Simulation summary

## orthorhombic Mo6Ta5Nb (space group Immm)
GGA-PBEsol results
formation energy per atom: -0.2 eV/atom

## 1T-MoS2
r2SCAN+D3(BJ) results
a-axis length: 3.215 Å
unit cell dimension c: 5.914 Å
density: 5.022 g/cc
average nearest-neighbor distance: 2.415 Å
minimum first-shell distance around Mo: 2.415 Å
maximum distance from Mo to its first-shell neighbors: 2.415 Å
experiment: a = 3.19, c = 5.945 Å (1T, single crystal, single-crystal X-ray diffraction); MoS2 (hexagonal, molybdenite, P63/mmc): density 5.06 g/cm³ (288 K)

## monoclinic SnAg2BaSe4 (space group P2)
BLYP results
remark: doubtful: it includes the strain energy of another functional's geometry
energy per atom referenced to the I-42m atomic arrangement: 104.7 meV/atom

## ScBr2I (space group C2/m)
r²SCAN results
remark: doubtful
hole effective mass m_h* harmonically averaged over directions: 0.839 m_0

## trigonal Mo10Si6C (space group P-31m)
r²SCAN results
a-axis length: 7.313 Å
unit cell dimension c: 5.053 Å
density: 8.089 g/cc
average nearest-neighbor distance: 2.378 Å

## hexagonal TaLiTe2 (space group P6_3/mmc)
HSE results
calculated lowest direct bandgap: 1.238 eV
hole effective mass m_h* harmonically averaged over directions: 0.718 m_0

## rhombohedral Mo3V3Sb2 (space group R32)
MGGAC results
average DOS within approximately ±0.2 eV of the Fermi level: 0.624 states/eV per atom

## hexagonal RuN3O3Br (space group P6_3mc)
rVV10 results
remark: doubtful
conduction-band effective mass: 7.11 m_0

## NbRh2Zn (space group I4/mmm)
rSCAN results
V/N: 15 A^3/atom

## fluorite-type NpH2
rVV10 results
remark: not the ground state
average DOS within approximately ±0.2 eV of the Fermi level: 1.246 states/eV per atom
average v_F: 1.428 10⁵ m/s
spin polarization P close to the Fermi level: 69.99 %
largest single-site spin moment (m_max): 3.072 μ_B

## ZnTe, +2.25% shear strain between [110] and [001]
GGA-PBEsol results
conduction-band effective mass: 0.08 m_0
experiment: unstrained ZnTe (F-43m): electron mass 0.13 m_e

## Rh4LiGaGe2 (space group P4/mmm), on the lattice of Co4LiGaGe2
LDA (VWN) results
average DOS within approximately ±0.2 eV of the Fermi level: 0.331 states/eV per atom

## tetragonal Sn2Ag6Sr (space group P4/mmm)
GGA-PBEsol results
V/N: 21 A^3/atom

## monoclinic C14H8S2 (space group P2_1/c), at 2 GPa
optB88-vdW results
conduction-band effective mass: 1.84 m_0

## orthorhombic HfAgCuRb2Te4 (space group C222)
N12 results
calculated band-gap energy: 1.6 eV

## tetragonal SnInMgSb (space group P4mm), +0.75% uniaxial strain along [001]
r2SCAN-L results
V/N: 26 A^3/atom

## trigonal GaInS2 (space group P3m1)
PBEsol+D3(BJ) results
remark: doubtful: it includes the strain energy of another functional's geometry
formation energy per atom: -0.6 eV/atom

## orthorhombic CrBrI2 (space group Ama2)
rVV10 results
remark: not the ground state
calculated band-gap energy: 0.8 eV

## tetragonal Cu2BaO2 (space group I4_1/amd)
rigid-ion Morse (force field) results
remark: doubtful: it relaxed to a cell whose proportions differ from the given one's by over 8%
V/N: 16 A^3/atom
experiment: volume 16.48 Å³/atom (diffraction)

## hexagonal AlAgU (space group P6_3/mmc)
SevenNet-l3i5 (machine-learned potential) results
remark: without LO-TO splitting
highest optical phonon frequency at Γ: 255 1/cm

## trigonal Zn3Cd4MgS8 (space group P3m1), -1.6% uniaxial strain along [0001]
GAM results
hole effective mass m_h* harmonically averaged over directions: 0.619 m_0

## tetragonal In5Zr4Zn (space group P4/mmm)
OFR2 results
remark: doubtful: it includes the strain energy of another functional's geometry
formation energy per atom: -0.3 eV/atom

## SnTaSTe3 (space group P3m1)
rVV10 results
average DOS within approximately ±0.2 eV of the Fermi level: 0.861 states/eV per atom

## monoclinic Ti2HfLuN4 (space group P2/m)
WC results
average DOS within approximately ±0.2 eV of the Fermi level: 0.380 states/eV per atom